{"compound": "HgZnSeTe", "space_group": "P3m1, trigonal", "system": "+1.5% equibiaxial strain in (11-20)", "method": "PBEsol", "lowest zone-center optical phonon frequency (negative if imaginary) [1/cm]": 31.88}
{"compound": "SrHfO₃", "space_group": "Pnma, orthorhombic", "method": "SCAN", "calculated band gap [eV]": 4.75, "experiment": "SrHfO3 (Pnma): band gap = 6.1 eV (film, spectroscopic ellipsometry)"}